DFT results

When the (001) surface of Ag (elemental silver) (12.2 Å thick) is calculated with DFT (PBE), the vacuum work function is 4.08 eV. Experimentally, the (001) surface of Ag (Fm-3m) has a work function of 4.64 eV (fcc, single crystal, (001) face).

We ran DFT (PBE) on In substituting for Si (site 2 of 2) in LaSi2TaO8 [I-4m2] (1 in 6) (remark: doubtful) and found that its energy of substitution is 4.81 eV.

We ran DFT-LDA on La substituting for Sr in SrCaC2As4 [Pmmm] (1 in 4) and found that its energy of substitution is -0.32 eV.

When the (100) surface of orthorhombic InAl₄P₃As₂ [Imm2] (8.0 Å thick) is calculated with MACE-MPA-0 (machine-learned potential), the surface formation energy is 0.67 J m-2.

We ran PET-OMat-S (machine-learned potential) on orthorhombic FeCoNi [Imm2] and found that its V/N is 11.1 Å³ per atom.

We ran DFT-LDA on a two-dimensional crystal of rhombohedral TaS₂ (tantalum(IV) sulfide) [R3̄m] (number of layers: 3) and found that its vacuum work function is 5.38 eV. When TaS2 (P63/mmc) is measured, the work function is 5.6 eV.

We ran DFT (PBE) on D03 Fe₃Co and found that its calculated density is 8.167 g cm⁻³, its average nearest-neighbour interatomic distance is 2.464 Å, its length of lattice vector a is 5.690 Å, its avg. distance from Fe to its 8 NNs is 2.464 Å and its avg. distance from Co to its 8 NNs is 2.464 Å.

We ran DFT-LDA on Y2TaNbO8 [C2] and found that its calculated widest DOS gap near the Fermi level E_F is 3.572 eV and its calculated electronic gap between occupied and empty levels is 3.572 eV.

When a sheet of TlGaSeTe [P-3m1] (3 layers) is calculated with DFT-LDA (remark: doubtful), the vacuum work function is 5.03 eV.

We ran DFT (PBE) on neutral Al on the In site in tetragonal Sc₃InAl₂Sb₆ [P4mm] (supercell size: 48 atoms) and found that its average nearest-neighbor outward relaxation at the defect site is -0.148 Å and its max. displacement of host atoms is 0.167 Å.

We ran DFT (PBE) on tetragonal BaFe₂PAs [I4mm] and found that its length of lattice vector a is 3.888 Å, its c-axis length is 12.56 Å, its calculated density is 6.209 g cm⁻³, its average nearest-neighbour interatomic distance is 2.463 Å and its closest atom–atom distance is 2.201 Å.

We ran HSE06@PBE on the (001) surface of monoclinic ZrS₂ (zirconium(IV) sulfide) [P2₁/c] (9.3 Å thick) and found that its calculated bandgap is 2.06 eV. Experimentally, ZrS2 (P-3m1) has a band gap of 1.68 eV (n-type).

When a neutral In-site vacancy (next to 3 C and 1 O) in trigonal In₂CO [P3m1] (supercell size: 36 atoms) is calculated with DFT (PBE), the average nearest-neighbor outward relaxation at the defect site is 0.167 Å and the max. displacement of host atoms is 0.219 Å.

When the (10-10) surface of hcp Sc [P63/mmc] (11.4 Å film) is calculated with DFT (PBEsol), the electronic DOS in a window of about ±0.2 eV centered on the Fermi energy is 1.895 states/eV per atom.

When a two-dimensional crystal of 3R-niobium disulphide (1-layer slab) is calculated with DFT (PBE), the vacuum work function is 6.06 eV.

When Bi2SeS2 [Pm] is calculated with PBE+D3(BJ), the harmonic average of the effective mass of holes over crystal directions is 0.283 m₀.

We ran MS2 on the (100) surface of LiAg3Cl4 [C2/m] (6.4 Å film) and found that its conduction band minimum below the vacuum level is 3.66 eV.

We ran DFT (r2SCAN) on the (101) surface of tetragonal Bi₂O₂Se (bismuth oxyselenide) [I4/mmm] (7.5 Å thick) and found that its conduction band minimum below the vacuum level is 2.90 eV.

When neutral Nb on the vanadium site in orthorhombic NbVN₂ [Pmm2] (32-atom cell, μ_i = μ_i(pure element)) is calculated with DFT (PBEsol), the defect formation energy is 0.04 eV.

When the (100) surface of SnGeO4 [P-421m] (7.0 Å film) is calculated with PBE0@PBE, the VBM depth below vacuum is 9.74 eV.

When the (001) surface of tetragonal TiAu₂ [I4/mmm] (4.2 Å thick) is calculated with DFT (PBEsol), the surface formation energy is 1.71 J m-2.

We ran DFT (PBEsol) on the (11-20) surface of Mg4InSb [R-3m] (4.8 Å film) and found that its surface formation energy is 0.57 J m-2.

We ran DFT (PBEsol) on a neutral Si-site vacancy (site 2 of 2) in tetragonal GeSi₃O₈ [P4̄] (supercell size: 24 atoms) and found that its average nearest-neighbor outward relaxation at the defect site is 0.085 Å and its max. displacement of host atoms is 0.201 Å.

We ran DFT (PBEsol) on the (010) surface of monoclinic InGaAl₂S₆ [Cm] (5.5 Å thick) and found that its surface formation energy is 0.36 J m-2.